Simulation summary

With the learned potential PET-OMat (on structures that it relaxed and DFT didn't), we obtain for SmMgAu2 [Fm-3m, No. 225] (ion: H, by: interstitial) a migration barrier for interstitial H, by a learned potential of 0.09 eV and a migration barrier for interstitial H in all three directions, by a learned potential of 0.09 eV.
Calculations on the (103) facet of Hf2Au [I4/mmm, No. 139] with r2SCAN+rVV10 yield a surface energy of 2.05 J/m².
Calculations on alpha-ZrNCl [Pmmn, No. 59] with vdW-DF-cx yield a volume of 20.1 Å³ per atom. Experimentally, ZrNCl (R-3m) has a volume of 17.29 Å³/atom (diffraction).
Calculations on Pd8P [Cmmm, No. 65] with r²SCAN yield a magnetic moment of 0.00 μB per atom.
With r²SCAN, we obtain for WMo7N12 [C2, No. 5] a magnetic moment of 0.00 μB per atom.
Calculations on Rb5GdO4 [I-4m2, No. 119] with r²SCAN yield a density of 3.92 g/cm³, an energy above competing phases of 45 meV/atom and a cohesive energy of 3.65 eV/atom.
With the study of a defect (r2SCAN, against HSE06's band edges), we obtain for hydrogen at an interstitial site (H_i) in Li5NBr2 [Immm, No. 71] a defect's formation energy in mid-gap, under the growth that favours it of 0.05 eV and a formation energy of interstitial H⁺ at the valence-band top of -1.62 eV.
Calculations on ottemannite Sn2S3 with HSE yield a calculated band gap of 1.24 eV. Measurements on Sn2S3 (Pnma) find a band gap of 1.14 eV (powder, optical measurement).